Calculated properties

LDA run on trigonal NbWS3Se (space group P3m1), neutral tungsten self-interstitial (W_i), +2% biaxial (0001) strain, 24-atom supercell, elemental reference states (remark: doubtful: it includes the strain energy of another functional's geometry) finished: formation enthalpy = 0.02 eV
GGA-PBEsol run on orthorhombic MgSiN2 (space group Pna21) finished: calculated band gap Eg = 4.06 eV [expt.: band gap 5.6 eV (wurtzite-type superstructure, orthorhombic, powder, X-ray absorption and emission spectroscopy)]
r²SCAN+D3(BJ) run on InSbTe3 (space group C2/m) (remark: doubtful) finished: DOS within ~0.2 eV of EF = 0.151 states/eV per atom
r²SCAN run on rutile-type magnesium hydride(001) surface, 6.0 Å thick (remark: doubtful: it includes the strain energy of another functional's geometry) finished: γ_surf = 0.75 J/m^2